{"formula": "CuAuCs₂TeSe", "sg": "No. 12", "case": "2/2 superlattice", "xc": "HSE06", "mean interatomic distance between selenium and its 2 nearest neighbouring atoms [angstrom]": 2.377, "mean interatomic distance between tellurium and its 2 nearest neighbouring atoms [angstrom]": 2.536}
{"formula": "W₂MnMgO₈", "sg": "No. 2", "case": "2/2 superlattice", "xc": "PBEsol", "remark": "not the ground state", "theoretical VBM–CBM gap [eV]": 0.99}
{"formula": "Cs2Zn2AsP", "sg": "P-6m2", "case": "1 + 1 superlattice", "xc": "r2SCAN", "formation energy [eV/atom]": -0.55}
{"formula": "Ba₂CPNIBr", "sg": "No. 8", "case": "1/1 superlattice", "xc": "HSE06", "strong-absorption onset (α = 10 μm⁻¹) [eV]": 3.814, "R at 589 nm [%]": 11.86, "refractive index at a wavelength of 589 nm": 2.050, "k (589 nm)": 0.000, "refractive index at a wavelength of 193 nm": 1.849, "k (193 nm)": 0.860}
{"formula": "ordered Mo₀.₅W₀.₅O₃", "sg": "No. 143", "case": "2/2 superlattice", "xc": "HSE06", "remark": "doubtful: two programs disagree under PBEsol", "mean interatomic distance between tungsten and its 3 nearest neighbouring atoms [angstrom]": 1.779}
{"formula": "Nb₂InScO₈", "sg": "No. 3", "case": "1/1 superlattice", "xc": "PBEsol", "CBM effective mass [m_e]": 1.02}
{"formula": "L10 CoNi", "sg": "P4/mmm", "case": "1 + 1 superlattice", "xc": "PBEsol+SOC", "net spin moment [μB/atom]": 1.14, "experimental value": "CoNi (alloy, Fm-3m): saturation moment per atom 1.235 μB (magnetic induction)"}
{"formula": "IrRh₃", "sg": "No. 194", "xc": "PBEsol", "average DOS within approximately ±0.4 eV of the Fermi level [states/eV per atom]": 1.528}